DFT results

Formula; Space group; System; Functional; Remark; Result; measured
Co4Cu; I4/m; -; LDA; -; net magnetization 1.3 μ_B/atom; -
Ca2 In1 O6 W1; Fm-3m; -; r2SCAN; doubtful: the average over energy may be far from the value at the Fermi level itself, and can even change the other way; DOS within ~0.2 eV of E_F 0.727 states/eV per atom; -
Ga2 N4 Sc1 Y1; Pmm2; -; PBEsol; -; "193 nm refractive index 1.959; k (193 nm) 1.967; polarization-averaged long-wavelength refractive index 2.624"; -
La1 P1 Te1 Zn1; R-3m; -; SCAN+rVV10; doubtful: it includes the strain energy of another functional's geometry; E_form -1.0 eV per atom; -
auric chloride; P21/c; -; GW (G0W0@r2SCAN); -; calculated band gap E_g 3.2 eV; -
Ag1 Cu3 Zn4; P4/mmm; uniaxial strain ε = -0.75% along [001]; PET-OMat-S (machine-learned potential); -; average volume per atom 14 Å3/atom; -
ScIrNiGe2; I-4m2; -; PBEsol; -; "mass density 9.382 g/cm^3; average nearest-neighbor distance 2.510 Å; unit-cell edge length a 3.882 Å; unit-cell parameter c 10.36 Å; average distance from the Ir site to its 4 nearest neighbors 2.392 Å"; -
HgZn6S7; R3m; -; r2SCAN; -; average volume per atom 20 Å3/atom; -
Ge2 La4 S1 Se1; Imma; Imma ordering, 62% unlike pairs; HSE06; doubtful: it includes the strain energy of another functional's geometry; total energy with respect to the P2/m-ordered phase -8.451 meV per atom; -
Ag7 Ni1; I4/mmm; -; r2SCAN; -; average volume per atom 16 Å3/atom; -
Co1 Cu2 I4; Fmm2; +2.25% (001) biaxial strain; PBEsol; -; "absorption edge at α = 10 μm⁻¹ 0.811 eV; reflectance R at λ = 589 nm 13.85 %; 589 nm refractive index 2.008; k (589 nm) 0.524; 193 nm refractive index 2.518; k (193 nm) 1.395"; -
Hg3 Se1 Sn1 Te3; R3m; -; LDA; -; calculated band gap E_g 0.0 eV; -
Br2 I6 Nb1 Ta1; C2; -; MN12-SX; -; calculated band gap E_g 1.1 eV; -
Au7 Ni1; I4/mmm; -; BEEF-vdW; -; E_form 0.0 eV per atom; -
Be1 Pb1 S4 Zn2; P3m1; at the lattice parameters of PbBeZn2Se4; GLLB-SC; -; m_e* 1.30 m_e; -
tetragonal caesium tin bromide; -; -; r2SCAN; -; "mass density 4.154 g/cm^3; average nearest-neighbor distance 3.105 Å; unit-cell edge length a 8.157 Å; unit-cell parameter c 5.904 Å; average distance from the Sn site to its 6 nearest neighbors 2.938 Å"; a = 8.179, c = 5.819 Å (270 K, synchrotron X-ray powder diffraction)
In4 Se4 Sn1; Pa-3; -; BEEF-vdW; -; E_form -0.5 eV per atom; -
Mn1 Pt4 Sc1; F-43m; -; rMS-RPBEl; -; net magnetization 0.8 μ_B/atom; -
bismuth selenide bromide; P3m1; -; rev-vdW-DF2; -; average volume per atom 32 Å3/atom; -
Ca1 Cu1 O2; P4/mmm; -; BLYP; -; "DOS within ~0.2 eV of E_F 0.191 states/eV per atom; mean Fermi velocity ⟨v_F⟩ 6.383 10⁵ m/s"; -
Cl4 Li2 Mg1; Cmmm; -; PET-OMat-S (machine-learned potential); -; E_form -2.0 eV per atom; -
Mg2 Pb1 Te5 Zn2; I-4m2; -; PBEsol+D3(BJ); -; m_e* 0.36 m_e; -
FeTlAl; I4mm; on the lattice of FeGeAl; WC; -; calculated band gap E_g 0.0 eV; -
AlBr2I; C2/m; -; vdW-DF; -; calculated smallest valence-to-conduction band gap at the same k-point 2.834 eV; -